{"formula": "HfN", "sg": "P63/mmc", "xc": "r²SCAN", "remark": "without LO-TO splitting", "highest phonon wavenumber at q = 0 (without LO–TO splitting) [cm^-1]": 654}
{"formula": "CdSnGa4O8", "sg": "F-43m, no. 216", "xc": "MACE-MPA-0 (machine-learned potential)", "remark": "without LO-TO splitting", "highest phonon wavenumber at q = 0 (without LO–TO splitting) [cm^-1]": 604}
{"formula": "In2ScAlO6", "sg": "P-6m2", "xc": "GGA-PBEsol", "remark": "without LO-TO splitting", "highest phonon wavenumber at q = 0 (without LO–TO splitting) [cm^-1]": 732}
{"formula": "NbP", "sg": "I4_1md, no. 109", "xc": "RPBE", "remark": "without LO-TO splitting", "highest phonon wavenumber at q = 0 (without LO–TO splitting) [cm^-1]": 379, "experimental value": "highest zone-centre phonon 389.2 cm⁻¹ (non-centrosymmetric body-centred tetragonal (NbAs type), single crystal, 300 K, polarized micro-Raman)"}
{"formula": "TiSi", "sg": "Cmmm", "case": "at 5 GPa", "xc": "LDA", "remark": "without LO-TO splitting", "highest phonon wavenumber at q = 0 (without LO–TO splitting) [cm^-1]": 389}
{"formula": "SrCaHf2O6", "sg": "I-42m, no. 121", "xc": "MACE-MPA-0 (machine-learned potential)", "remark": "without LO-TO splitting", "highest phonon wavenumber at q = 0 (without LO–TO splitting) [cm^-1]": 799}
{"formula": "SnO2", "sg": "P3221", "xc": "GGA-PBE", "remark": "without LO-TO splitting", "highest phonon wavenumber at q = 0 (without LO–TO splitting) [cm^-1]": 753, "experimental value": "SnO2 (P42/mnm): highest zone-centre phonon 781 cm⁻¹ (Raman)"}
{"formula": "SnPbS2", "sg": "P4/nmm, no. 129", "case": "using the SnPbSe2 cell parameters", "xc": "GGA-PBEsol", "remark": "without LO-TO splitting", "highest phonon wavenumber at q = 0 (without LO–TO splitting) [cm^-1]": 252}
{"formula": "In2Te5", "sg": "I4/m, no. 87", "xc": "GGA-PBEsol", "remark": "without LO-TO splitting", "highest phonon wavenumber at q = 0 (without LO–TO splitting) [cm^-1]": 187}
{"formula": "wurtzite Si0.5Ge0.5", "case": "under uniaxial strain of +2.4% in the [11-20] direction, other dimensions fixed", "xc": "GGA-PBEsol", "remark": "without LO-TO splitting", "highest phonon wavenumber at q = 0 (without LO–TO splitting) [cm^-1]": 400, "experimental value": "Si0.5Ge0.5 (diamond-type random alloy, Fd-3m): highest zone-centre phonon 490 cm⁻¹ (film, 300 K, Raman scattering)"}
{"formula": "InGeSbTe4", "sg": "I-4m2, no. 119", "xc": "PET-OMat-S (machine-learned potential)", "remark": "without LO-TO splitting", "highest phonon wavenumber at q = 0 (without LO–TO splitting) [cm^-1]": 119}
{"formula": "ordered Si0.5Ge0.25Sn0.25", "sg": "P-4m2, no. 115", "case": "+2% biaxial strain parallel to (001), zero out-of-plane strain", "xc": "LDA", "remark": "without LO-TO splitting", "highest phonon wavenumber at q = 0 (without LO–TO splitting) [cm^-1]": 361}
{"formula": "Y2AsPS8", "sg": "I-4m2, no. 119", "xc": "SevenNet-l3i5 (machine-learned potential)", "remark": "without LO-TO splitting", "highest phonon wavenumber at q = 0 (without LO–TO splitting) [cm^-1]": 478}
{"formula": "Sn4PbGe3", "sg": "P3m1, no. 156", "xc": "GFN1-xTB (tight binding)", "remark": "without LO-TO splitting", "highest phonon wavenumber at q = 0 (without LO–TO splitting) [cm^-1]": 233}
{"formula": "cubic SnP", "xc": "PET-MAD-S 1.6 (machine-learned potential)", "remark": "without LO-TO splitting", "highest phonon wavenumber at q = 0 (without LO–TO splitting) [cm^-1]": 69}
{"formula": "CsNaSe", "sg": "F-43m, no. 216", "xc": "r²SCAN", "remark": "without LO-TO splitting", "highest phonon wavenumber at q = 0 (without LO–TO splitting) [cm^-1]": 111}
{"formula": "WSeTe", "case": "sheet", "xc": "GGA-PBE", "remark": "without LO-TO splitting", "highest phonon wavenumber at q = 0 (without LO–TO splitting) [cm^-1]": 273}
{"formula": "PbSi5Ge6", "sg": "C2, no. 5", "xc": "SevenNet-l3i5 (machine-learned potential)", "remark": "without LO-TO splitting", "highest phonon wavenumber at q = 0 (without LO–TO splitting) [cm^-1]": 347}
{"formula": "MgCdSe2", "sg": "R3m", "xc": "GGA-PBE", "remark": "without LO-TO splitting", "highest phonon wavenumber at q = 0 (without LO–TO splitting) [cm^-1]": 268}
{"formula": "Li6CSe", "sg": "R-3m, no. 166", "xc": "SevenNet-l3i5 (machine-learned potential)", "remark": "without LO-TO splitting", "highest phonon wavenumber at q = 0 (without LO–TO splitting) [cm^-1]": 547}
{"formula": "SrPbSn2Se6", "sg": "P4/mmm", "xc": "PET-OMat-S (machine-learned potential)", "remark": "without LO-TO splitting", "highest phonon wavenumber at q = 0 (without LO–TO splitting) [cm^-1]": 202}
{"formula": "ScAg3C", "sg": "Pm-3m, no. 221", "xc": "MACE-MPA-0 (machine-learned potential)", "remark": "without LO-TO splitting", "highest phonon wavenumber at q = 0 (without LO–TO splitting) [cm^-1]": 374}
{"formula": "PtS2", "sg": "P-3m1, no. 164", "case": "+1% biaxial strain parallel to (0001)", "xc": "PET-MAD-S 1.6+D3(BJ) (machine-learned potential)", "remark": "doubtful: it relaxed to a cell whose proportions differ from the given one's by over 8%; without LO-TO splitting", "highest phonon wavenumber at q = 0 (without LO–TO splitting) [cm^-1]": 346, "experimental value": "PtS2 (P-3m1): highest zone-centre phonon 343 cm⁻¹ (film, Raman)"}
{"formula": "Cd2Zn2Se3Te", "sg": "Pmm2, no. 25", "xc": "Stillinger-Weber (force field)", "remark": "without LO-TO splitting", "highest phonon wavenumber at q = 0 (without LO–TO splitting) [cm^-1]": 308}
{"formula": "H2ZnO2", "case": "2D form, +1% in-plane biaxial strain", "xc": "PBE+D3", "remark": "without LO-TO splitting", "highest phonon wavenumber at q = 0 (without LO–TO splitting) [cm^-1]": 3687}
{"formula": "In2PAs", "sg": "I-42d", "xc": "GGA-PBE", "remark": "without LO-TO splitting", "highest phonon wavenumber at q = 0 (without LO–TO splitting) [cm^-1]": 302}
{"formula": "HfTaNb2N4", "sg": "R-3m, no. 166", "xc": "MACE-MPA-0 (machine-learned potential)", "remark": "without LO-TO splitting", "highest phonon wavenumber at q = 0 (without LO–TO splitting) [cm^-1]": 504}
{"formula": "ZrHf2C2N", "sg": "P3m1, no. 156", "xc": "MACE-MPA-0 (machine-learned potential)", "remark": "without LO-TO splitting", "highest phonon wavenumber at q = 0 (without LO–TO splitting) [cm^-1]": 591}
{"formula": "PdFe2", "sg": "P-3m1, no. 164", "xc": "EAM (force field)", "remark": "without LO-TO splitting", "highest phonon wavenumber at q = 0 (without LO–TO splitting) [cm^-1]": 245}
{"formula": "InBN2", "sg": "P3m1, no. 156", "xc": "AM05", "remark": "without LO-TO splitting", "highest phonon wavenumber at q = 0 (without LO–TO splitting) [cm^-1]": 1137}
{"formula": "TiNbCN", "sg": "P3m1, no. 156", "xc": "PET-MAD-S 1.6 (machine-learned potential)", "remark": "without LO-TO splitting", "highest phonon wavenumber at q = 0 (without LO–TO splitting) [cm^-1]": 673}
{"formula": "cubic CsPbBr3", "case": "+3% biaxial strain parallel to (111)", "xc": "GGA-PBEsol", "remark": "without LO-TO splitting", "highest phonon wavenumber at q = 0 (without LO–TO splitting) [cm^-1]": 94}